ordered InSe0.5S0.5 (P-3m1, #164), +1% biaxial strain in (0001), no Poisson relaxation by PBE+D3(BJ) => directionally averaged hole effective mass (harmonic mean) 0.160 m₀, total energy per atom referenced to zero strain 1.032 meV/atom, average in-plane stress (σxx + σyy)/2 (tensile > 0) 0.885 GPa
TiTaAl2 (P3m1, #156), (0001)-plane biaxial strain: -2.4% by SevenNet-l3i5 (machine-learned potential) => total energy per atom referenced to zero strain 6.907 meV/atom, average in-plane stress (σxx + σyy)/2 (tensile > 0) -2.863 GPa
In2GeSiO7 (Cm, #8), (001)-plane biaxial strain: -0.75% by GGA-PBEsol => directionally averaged hole effective mass (harmonic mean) 2.041 m₀, total energy per atom referenced to zero strain 0.762 meV/atom, average in-plane stress (σxx + σyy)/2 (tensile > 0) -1.163 GPa
LaNi2Zn (P6_3/mmc, #194), (10-10)-plane biaxial strain: +1.5% by GGA-PBE => unit cell dimension c 16.74 Å, theoretical density 7.890 g cm⁻³, average distance from each atom to its closest neighbor 2.661 Å, minimum distance from Ni to its nearest neighbors 2.535 Å, distance from Ni to its farthest first-shell neighbor 2.685 Å, out-of-plane strain normal to (10-10) -1.319 %
rutile (TiO2), (100)-plane biaxial strain: +3% by GFN1-xTB (tight binding) => volume per atom 9.6 Å³/atom; vs lab value: unstrained TiO2 (P42/mnm): volume 10.41 Å³/atom (diffraction)
ordered CdS0.2Te0.8 (R3m, #160) by GGA-PBE => length of lattice vector a 4.586 Å, unit cell dimension c 56.17 Å, theoretical density 5.378 g cm⁻³, average distance from each atom to its closest neighbor 2.773 Å
RhCo2Ag (P3m1, #156) by PET-OMat-S (machine-learned potential) => volume per atom 13.5 Å³/atom
FeNi7 (C2/m, #12) by PET-OMat-S (machine-learned potential) => lowest zone-center optical phonon frequency (negative if imaginary) 142.7 1/cm
hexagonal Pd2Si, (0001)-plane biaxial strain: -3% by WC => density of states within about 0.2 eV of the Fermi energy 0.231 states/eV per atom, total energy per atom referenced to zero strain 12.83 meV/atom, average in-plane stress (σxx + σyy)/2 (tensile > 0) -5.078 GPa
SSeI4 (Cmmm, #65) by TPSS => computed bandgap 0.81 eV
ordered W0.5Mo0.5S1.5Se0.5 (Cm, #8), (100)-plane biaxial strain: +1.5% by r2SCAN+rVV10 => conduction-band effective mass 0.52 m₀
ordered Ge0.5Sn0.5SSe, 2D sheet, ε_biax = +1.2% in plane by GGA-PBEsol => average distance from each atom to its closest neighbor 2.522 Å, geometric thickness (center to center of the outermost atoms) 3.158 Å, minimum distance from Ge to its nearest neighbors 2.486 Å, distance from Ge to its farthest first-shell neighbor 2.549 Å
Sr2HfRuO6 (P4/mmm, #123) by GGA-PBE => length of lattice vector a 5.722 Å, unit cell dimension c 4.057 Å, theoretical density 6.886 g cm⁻³, average distance from each atom to its closest neighbor 2.176 Å
ordered Hf0.5Ti0.5O2 (Pmmn, #59), at p = 15 GPa by GGA-PBE => conduction-band effective mass 0.93 m₀
TiPtS4 (P2/m) by rev-vdW-DF2 => volume per atom 18.9 Å³/atom
Cd3SeTe2 (Imm2, #44) by GGA-PBEsol => conduction-band effective mass 0.05 m₀
face-centered cubic Cd by GGA-PBEsol => volume per atom 20.7 Å³/atom; vs lab value: Cd (P63/mmc): volume 21.59 Å³/atom (diffraction)
α-Cr by GGA-PBE => Poisson's ratio from the Hill-averaged bulk and shear moduli 0.296, longitudinal wave speed cL in a polycrystal 7.637 km/s, polycrystalline transverse sound velocity 4.109 km/s, Debye temperature from elastic constants 604.0 K; vs lab value: Poisson's ratio 0.21 (bcc), longitudinal speed of sound 6608 m/s (293 K), transverse speed of sound 4005 m/s, or 4.005 km/s (293 K), Debye temperature 630 K (bcc)
Ge2Bi2Te5 (R3m, #160), (0001)-plane biaxial strain: -0.5% by rev-vdW-DF2 => length of lattice vector a 4.266 Å, unit cell dimension c 54.16 Å, theoretical density 7.010 g cm⁻³, average distance from each atom to its closest neighbor 2.983 Å, minimum distance from Te to its nearest neighbors 2.840 Å, distance from Te to its farthest first-shell neighbor 3.287 Å; vs lab value: unstrained Ge2Bi2Te5 (trigonal, P-3m1): density 7.244 g/cm³ (from X-ray cell)
InGaSe2 (P3m1), -1.5% uniaxial strain along [11-20] by rev-vdW-DF2 => volume per atom 27.1 Å³/atom
HfCd2 (P63/mmc) by SevenNet-l3i5 (machine-learned potential) => volume per atom 21.5 Å³/atom
ScAlO3 (R-3, #148), ordered, space group R3, 36% unlike pairs by SevenNet-0 (machine-learned potential) => volume per atom 10.3 Å³/atom; vs lab value: ScAlO3 (Pnma): volume 9.30 Å³/atom (283 K, diffraction)
Pb2TiSnO6 (P4/mmm, #123) by r²SCAN => computed direct gap Eg,dir 2.179 eV
TiCoAgAl (P4mm, #99), (001)-plane biaxial strain: -2.4% by EAM (force field) (remark: doubtful: it relaxed to a cell whose proportions differ from the given one's by over 8%) => volume per atom 15.5 Å³/atom
YPb2TaO6 (Amm2, #38) by GGA-PBE => distance from Y to its farthest first-shell neighbor 2.344 Å
HfSSe (P3m1, #156), uniaxial strain ∥ [1-100]: +0.75% by HSE06@PBE => computed direct gap Eg,dir 2.490 eV
Mg2ZnO3 (P-3m1, #164), uniaxial strain ∥ [0001]: +2% by GGA-PBE => directionally averaged hole effective mass (harmonic mean) 1.076 m₀, total energy per atom referenced to zero strain 3.300 meV/atom, uniaxial tensile stress (negative in compression) 5.673 GPa
ordered Mg0.5Zn0.5O (R-3m, #166), uniaxial strain ∥ [11-20]: +1.5% by PBEsol+D3 => total energy per atom referenced to zero strain 1.641 meV/atom, uniaxial tensile stress (negative in compression) 3.740 GPa
K4PCl (P-6m2, #187) by GGA-PBEsol => theoretical density 2.040 g cm⁻³, average distance from each atom to its closest neighbor 3.161 Å, length of lattice vector a 5.430 Å, average K-site bond length (first coordination sphere) 3.516 Å
NaLaTi2O6 (I-42m, #121) by GGA-PBE (remark: doubtful) => conduction-band effective mass 0.79 m₀
Ag2MnV3O8 (R3m, #160) by GGA-PBE (remark: not the ground state) => theoretical density 5.513 g cm⁻³, average distance from each atom to its closest neighbor 1.990 Å, length of lattice vector a 5.789 Å, unit cell dimension c 17.17 Å, average Ag-site bond length (first coordination sphere) 2.370 Å
Cr2AlAs (P2_1, #4), (100)-plane biaxial strain: -1.5% by GGA-PBEsol => distance from Al to its farthest first-shell neighbor 2.985 Å, out-of-plane strain normal to (100) 1.049 %